Calculated properties

Fe3Co2Pt (space group P4/mmm), (110) face, 5.9 Å thick by r²SCAN => total magnetic moment per atom 2.21 μ_B/atom
BiSb3STe5 (space group R3m), Se_Te center (site 1 of 5), 1 out of 20 by SCAN => computed maximum gap around the Fermi energy 0.269 eV, computed gap between the highest occupied and lowest unoccupied levels 0.269 eV
ordered Cd0.75Hg0.25Se (space group P-43m) by WC => volume per atom 28.6 A^3/atom
BaNiS2 (space group P4/nmm) by GGA-PBEsol => density of electronic states g(E) within roughly 0.4 eV on either side of the Fermi level 0.534 states/eV per atom
cubic antiperovskite Ca3PbO, Cd_Pb center, 1 out of 8 by AM05+U (remark: doubtful: the moment doesn't fit the electron count, so bands are partly filled on this k-mesh) => net spin magnetisation per cell 0.994 μ_B, largest atomic spin magnetic moment 0.050 μ_B
Ga2AlN3 (space group Cm) by DFT-LDA => computed maximum gap around the Fermi energy 2.575 eV, computed gap between the highest occupied and lowest unoccupied levels 2.575 eV; vs experiment: Ga2AlN3 (alloy, P63mc): band gap = 4.09 eV (film, photoluminescence peak)
In2AlP3 (space group P-3m1), Va_P^{0} center (next to 3 Al and 3 In), 24-site supercell, all Δμ = 0 relative to the elemental phases by GGA-PBEsol => E_form 0.46 eV
lithium gallium telluride (LiGaTe2) (space group R3m), (11-20) face, 15.4 Å thick by r²SCAN => CBM depth below vacuum 4.63 eV